Computed values

compound & space group & experimental value & theory & remark & result \\
\hline
potassium tin sulfide K$_2$Sn$_2$S$_5$ & No. 15 & - & rVV10 & - & formation energy from the elements -0.8 eV atom⁻¹ \\
δ-hafnium nitride & - & shear modulus 174 GPa (rock salt), Young's modulus 530 GPa (fcc), Poisson's ratio 0.25 (cubic), C11 679 GPa (rock salt), C12 119 GPa (rock salt) & SCAN & - & rigidity modulus μ of the isotropic aggregate 162 GPa; E (polycrystalline average) 412 GPa; isotropic Poisson's ratio 0.268; stiffness matrix element C11 642 GPa; stiffness matrix element C12 124 GPa; stiffness matrix element C13 124 GPa \\
rock-salt rubidium chloride & No. 225 & RbCl (Fm-3m): highest zone-centre phonon 118 cm⁻¹ (film, far-infrared transmission) & optB86b-vdW & without LO-TO splitting & top zone-centre optical mode 123 cm⁻¹ \\
WTe2 & Pmn21 & a = 3.496, b = 6.282, c = 14.073 Å (orthorhombic Td, earlier experimental lattice parameter, on the paper's own axes) & HSE06+D3 & - & lattice parameter along the a axis 3.435 Å; b-axis length 6.190 Å; c 13.362 Å \\